First-principles data

When CdAl4Sb4Se [R3m] is calculated with HSE12+SOC, the calculated minimum direct band gap is 1.536 eV.
When In2SeCl4 [I4/mmm] is calculated with LDA, the mean atomic volume is 27.3 Å³ per atom.
We ran r²SCAN on magnesium oxide (MgO) (+1.5% shear strain between [001] and [110]) and found that its calculated electronic band gap is 5.62 eV. Measurements on unstrained MgO (Fm-3m) find a band gap of 7.8 eV.
When InGaTe [P3m1] is calculated with PET-OMAD-S (machine-learned potential), the C44 is 31.16 GPa, the ν_VRH is 0.281, the longitudinal wave speed c_L in a polycrystal is 2.941 km/s, the transverse elastic wave velocity in the polycrystal is 1.624 km/s and the θ_D from elastic constants is 180.9 K.